Simulation summary

G0W0 with the Wannier-Mott model (from r2SCAN) predicts that PbB2Se4 (space group P21/c) (remark: with the binding by the Wannier-Mott model) has a calculated optical band gap (G0W0-BSE) of 2.22 eV and a lowest direct excitonic transition energy from G₀W₀ and the Bethe–Salpeter equation of 2.24 eV.
r2SCAN+U predicts that VMo2O6 (space group P42/mnm) has a mass per unit volume of 5.70 g/cm³, a decomposition energy ΔEd (compound minus competing phases) of 14 meV per atom and a DOS at the Fermi level of 0.20 per eV per atom.
derived from the RPA on the volume (on r2SCAN's orbitals) predicts that Th4Ge3Se (space group I4/mmm, no. 139) has a thorium mass per unit volume (RPA) of 7.10 g/cm³.
hybrid DFT (HSE06) gives Cu3SiO4 (space group C2) an E_f of -1.3 eV atom⁻¹.
DFT (r2SCAN) predicts that the B11 TiAu (111) surface (space group P4/nmm, no. 129) has a workfunction of 4.1 eV.
DFT (r2SCAN) predicts that Fe7Co4Ga (space group P-1, no. 2) has a shear modulus of elasticity of 98 GPa and an elastic modulus (E) of 249 GPa.
PBEsol+DMFT at 600 K with a fixed double counting predicts that NbCo2Ni (space group R-3m, no. 166) has a magnetic-ion contribution to the states at the poorer edge of the DMFT gap (0 if there is no gap or a wide band sets it) of 0.00 %.
As measured, MnIr (P4/mmm) has a volume of 13.53 Å³/atom (diffraction). DFT (r2SCAN) predicts that L10 MnIr (space group P4/mmm) has an average volume per atom of 14 Å^3/atom.
DFT (r2SCAN) gives the CuAl2-type Ta2Ni (211) surface (no spin) a workfunction of 4.5 eV.
DFT (r2SCAN) predicts that orthorhombic CaCl2 (space group Pnnm, no. 58) has a shear modulus of elasticity of 14 GPa and an elastic modulus (E) of 34 GPa.
Experiment gives ZnSe (F-43m) a surface energy of 0.6 J/m² ((110) face, fracture energy, fracture experiments). r2SCAN+rVV10 gives the (100) surface of zinc-blende ZnSe (space group F-43m) an E_surf of 0.7 J/m^2.
diffusion Monte Carlo on cohesion (with LDA's fixed nodes) gives SiSe (space group Pnma, no. 62) a cohesive energy E_coh from diffusion quantum Monte Carlo of 3.54 eV atom⁻¹.
r2SCAN+rVV10 predicts that the (10-2) facet of alacránite (As8S9) has an E_surf of 0.2 J/m^2.
DFT (r2SCAN) gives SrH(OH) (space group P21/m, no. 11) an average volume per atom of 14 Å^3/atom.
PBEsol+DMFT at 600 K with a fixed double counting, paramagnetic predicts that CrFeP (space group Pnma) has a DMFT gap in the paramagnetic phase of 0.0 eV, a max. local √⟨m_z²⟩ (DMFT) of 2.61 Bohr magnetons and a max. long-lived local moment mz (DMFT, PM phase) of 1.78 Bohr magnetons.
DFT (r2SCAN) gives Ti4BN2 (space group Cmcm, no. 63) a bulk modulus B of 232 GPa.